DFT results

| crystal | space group | system | method | remark | result | measured |
|---|---|---|---|---|---|---|
| Ge3O8Zr | C222 | - | GW (G0W0@PBE) | - | calculated energy band gap 4.14 eV | - |
| Sn2Ge3SiN8 | Cm | - | PET-OMAD-S (machine-learned potential) | - | ΔHf -0.17 eV atom⁻¹ | - |
| MoNb2O8Ti | Pmmm | - | PET-OMat-S (machine-learned potential) | doubtful: it relaxed to a cell whose proportions differ from the given one's by over 8% | VRH shear modulus G 73.87 GPa; E_VRH 197.6 GPa | - |
| CdPTe3 | C2/m | (001) in-plane biaxial strain of -4.5% | r2SCAN+D3(BJ) | - | calculated energy band gap 0.26 eV | - |
| GeS | - | sheet, +1.2% biaxial strain in its plane | DFT-PBEsol | - | electron affinity χ 3.33 eV | - |
| pyrite P2Pt | - | - | SevenNet-l3i5 (machine-learned potential) | - | volume 15.9 A^3/atom | volume = 15.40 Å³/atom (diffraction) |
| BrClCuLi | P3m1 | - | optB88-vdW | - | ΔHf -1.19 eV atom⁻¹ | - |
| NiPtSi | F-43m | at 10 GPa | MACE-MPA-0 (machine-learned potential) | without LO-TO splitting | highest optical phonon frequency at Γ 283 1/cm | - |
| HfO6Sr2Ti | Amm2 | +3% (100) biaxial strain, out-of-plane dimension fixed | DFT-r2SCAN | - | energy relative to the unstrained structure 21.55 meV per atom; average in-plane normal stress (+ tensile, − compressive) 7.934 GPa | - |
| rutile HfO2 | - | - | DFT-PBE | doubtful: it includes the strain energy of another functional's geometry | ΔHf -3.46 eV atom⁻¹ | HfO2 (monoclinic, P21/c): formation enthalpy = -1144.7 kJ/mol, or -3.9547 eV/atom (298 K) |
| L12 Pt3Ga | Pm-3m | - | DFT-PBE | - | bulk modulus B 216 GPa | - |
| ScIn2YN4 | C2/m | - | DFT-PBE | doubtful: it includes the strain energy of another functional's geometry | ΔHf -0.72 eV atom⁻¹ | - |